Simulation summary

[rev-vdW-DF2] MgGeO3 [P21/m], -1.5% uniaxial strain along [010]: calculated Eg (direct) = 3.288 eV [expt.: unstrained MgGeO3 (Pbca): optical gap 5.68 eV (polycrystal, 295 K, diffuse reflectance)]
[HSE06] CsBiSe2 [R3m]: calculated Eg (direct) = 1.976 eV, GH = 17.78 GPa, modulus of elasticity (Hill average) = 45.25 GPa, C11 = 55.90 GPa, C12 = 20.96 GPa, C13 = 20.42 GPa
[HSE06] O1-NiO2 [P-3m1]: calculated Eg (direct) = 2.724 eV
[HSE06@PBE] GaAl5P4N2 [Cm]: calculated Eg (direct) = 1.090 eV
[RS-DDH] RbLiWO4 [P31c]: calculated Eg (direct) = 8.069 eV
[GW (G0W0 from HSE06)] nitronium nitrate (N2O5), at 0.5 GPa: calculated Eg (direct) = 6.227 eV
[LDA] trirutile ZnTa2O6: calculated Eg (direct) = 2.554 eV [expt.: ZnTa2O6 (Pbcn): band gap 4.36 eV]
[HSE06+D3] C7H7IN2Se [P-1], at 2 GPa: calculated Eg (direct) = 3.748 eV
[HSE06] AgBC4N4 [P-43m], -0.8% uniaxial strain along [001]: calculated Eg (direct) = 6.153 eV, strain-induced change in total energy = 0.032 meV/atom, tension-positive uniaxial stress = -0.049 GPa
[HSE06] cubic CdSe [F-43m], biaxial ε∥ = +2.4%, (110) plane: calculated Eg (direct) = 1.284 eV, hole effective mass (harmonic mean over directions) = 0.271 m₀, strain-induced change in total energy = 8.000 meV/atom, avg. in-plane stress (+ = tension) = 1.911 GPa [expt.: unstrained CdSe (P63mc): hole mass 0.6 m_e (density-of-states); unstrained CdSe (sphalerite, F-43m): band gap 1.7 eV (300 K, direct)]
[HSE06] LuScCu2O2Se2 [P4mm], -4.5% uniaxial strain parallel to [110]: calculated Eg (direct) = 2.394 eV, median energy of optical transitions = 6.413 eV
[HSE06] BaHfSb2O8 [C2/m], +1.5% biaxial strain in the (001) plane: calculated Eg (direct) = 4.293 eV, strain-induced change in total energy = 2.075 meV/atom, avg. in-plane stress (+ = tension) = 1.503 GPa
[Hartree-Fock] Ga4AlSb2As3 [Imm2]: calculated Eg (direct) = 6.595 eV
[HISS] C28H16S2 [P2_1/c], at 3 GPa: calculated Eg (direct) = 2.880 eV
[HSE06] Cd5Hg3S8 [P3m1], biaxial ε∥ = -1.6%, (11-20) plane: calculated Eg (direct) = 1.231 eV
[HSE06+D3(BJ)] C8H22N2O20 [P-1], at 3 GPa: calculated Eg (direct) = 4.762 eV [expt.: C8H22N2O20 (P-1) at ambient pressure: optical gap 4.01 eV]
[rVV10] C9H5N [P-1], at 2 GPa: calculated Eg (direct) = 2.760 eV
[B1WC] Pb3CdSe4 [P4/mmm], -2% biaxial strain in the (100) plane: calculated Eg (direct) = 0.641 eV
[HSE06] ZrSSe [P6_3mc], cell parameters taken from SnSSe: calculated Eg (direct) = 2.048 eV
[HSE06] BeTe [F-43m], ε_biax = +1.6% in the (111) plane, all other strains zero: calculated Eg (direct) = 4.351 eV, hole effective mass (harmonic mean over directions) = 0.290 m₀, strain-induced change in total energy = 5.375 meV/atom, avg. in-plane stress (+ = tension) = 2.335 GPa [expt.: unstrained BeTe (F-43m): smallest direct gap 4.2 eV]
[GW (G0W0 from r2SCAN)] C4H10F4SiS2 [P2_1/c]: calculated Eg (direct) = 8.510 eV
[HSEsol] LaAgSbF [P4/nmm], -2% uniaxial strain parallel to [001] (remark: doubtful: the gap is so narrow that the bands may be crossed or inverted): calculated Eg (direct) = 0.209 eV
[TPSSh] delafossite AgGaO2 [R-3m], biaxial ε∥ = +1.5%, (0001) plane: calculated Eg (direct) = 2.778 eV, strain-induced change in total energy = 4.548 meV/atom, avg. in-plane stress (+ = tension) = 4.317 GPa [expt.: unstrained AgGaO2 (Pna21): band gap 2.2 eV (powder)]
[SOGGA] In2Ga3Al3As8 [P3m1], biaxial ε∥ = -2.4%, (10-10) plane: calculated Eg (direct) = 0.214 eV
[HSE06] Zn2HgS2Te [I-4m2], at 1.5 GPa: calculated Eg (direct) = 1.400 eV, hole effective mass (harmonic mean over directions) = 0.261 m₀
[HSE06+D3] Ti2Br5Cl [Amm2]: calculated Eg (direct) = 1.653 eV
[LAK] Y3InS6 [Cmc21], -2.25% uniaxial strain along [100], other dimensions held: calculated Eg (direct) = 2.779 eV
[MGGAC] SnPbCd2Br4I4 [P-1], +2.25% biaxial strain in the (100) plane: calculated Eg (direct) = 3.050 eV
[HSE06] CdScPS [R3m]: calculated Eg (direct) = 3.095 eV, GH = 14.84 GPa, modulus of elasticity (Hill average) = 41.25 GPa, C11 = 83.95 GPa, C12 = 50.74 GPa, C13 = 48.82 GPa
[HSE06] Li3GaN2 [Ia-3], biaxial ε∥ = -1%, (110) plane: calculated Eg (direct) = 3.759 eV, hole effective mass (harmonic mean over directions) = 0.686 m₀ [expt.: unstrained Li3GaN2 (Li3AlN2 type, Ia-3): optical gap 4.15 eV (298 K, optical absorbance and photoacoustic)]
[HSE06] gahnite (ZnAl2O4): calculated Eg (direct) = 5.949 eV, hole effective mass (harmonic mean over directions) = 0.927 m₀
[HSE06+D3] CCl3F3Ge [C2/m], uniaxial ε_[100] = +3%, ε⊥ = 0: calculated Eg (direct) = 6.505 eV